Simulation summary

ordered MoS1.5Se0.5, 2D sheet, -0.75% uniaxial strain along the shortest lattice vector by SCAN → theoretical E_gap 1.69 eV
GaScO3 (space group No. 12) by optB88-vdW (remark: doubtful: it includes the strain energy of another functional's geometry) → formation energy from the elements -2.89 eV atom⁻¹
Al8Cu3Pt (space group No. 21), ε_biax = -2% in the (100) plane by RPBE → electronic density of states near the Fermi level (within about 0.4 eV) 0.387 states/eV per atom
cubic perovskite FeSrO3, opposite spins on successive (111) layers by DFT (PBEsol) (remark: doubtful) → total energy with respect to the ferromagnetically initialised solution 291.2 meV per Fe atom
Ba2TiZrO6 (space group P4/mmm), -1% uniaxial strain along [100] by DFT (PBEsol) → CBM effective mass 0.59 mₑ
W4NbGe3Si7 (space group No. 8) by DFT (PBEsol) → cell parameter a 20.02 Å, b 4.586 Å, lattice parameter c 4.607 Å, crystal density 9.818 g/cm3, average nearest-neighbor distance ⟨dNN⟩ 2.615 Å, interaxial angle β in the conventional cell 96.37 deg
strontiofluorite (SrF2) by DFT (r2SCAN) → εs 6.6 [measured: static permittivity 6.46 (at 300 K, by the method of substitution, on single crystals)]
SnSSe, 2D sheet, isotropic in-plane strain of +1.2% by DFT (PBEsol) (remark: doubtful) → valence band maximum below the vacuum level 6.14 eV
YCs3Br6 (space group No. 225) by DFT (PBEsol) → theoretical E_gap 4.07 eV
Ta2YLaO8 (space group No. 3), shear strain of +1.5% between the [010] and [100] directions by DFT (PBE) → theoretical minimum direct band gap 4.173 eV
BiLi3 (space group No. 225), constrained to the Li3Zn lattice by SCAN → theoretical minimum direct band gap 1.779 eV
rutile FeF2 (space group No. 136), shear strain of +1.12% between the [110] and [001] directions by hybrid DFT (HSE06) → theoretical minimum direct band gap 3.772 eV, largest local spin magnetic moment μ_spin 3.451 Bohr magnetons [measured: unstrained FeF2 (rutile, P42/mnm): ordered moment 4.05 μB (powder, for Fe, neutron diffraction)]
D023 Al3Zr by DFT (PBEsol) → crystal density 4.199 g/cm3, average nearest-neighbor distance ⟨dNN⟩ 2.817 Å, cell parameter a 3.983 Å, lattice parameter c 17.17 Å, average distance from the Zr site to its 12 nearest neighbors 2.892 Å [measured: density 4.1 g/cm³ (tetragonal), a = 4.01, c = 17.32 Å (tetragonal)]
SiSe2 (space group No. 205) by PET-OMat-S (machine-learned potential) (remark: doubtful: it includes the strain energy of another functional's geometry) → formation energy from the elements 0.04 eV atom⁻¹ [measured: SiSe2 (Ibam): formation enthalpy -180 kJ/mol (298 K, thermochemical tables)]
NbSiC2 (space group No. 160) by PET-OMat-S (machine-learned potential) → lowest optical phonon frequency at Γ (imaginary shown as negative) 147.9 cm-1
AlTi3HfN3 (space group No. 187) by DFT (PBEsol) → electronic density of states near the Fermi level (within about 0.4 eV) 0.283 states/eV per atom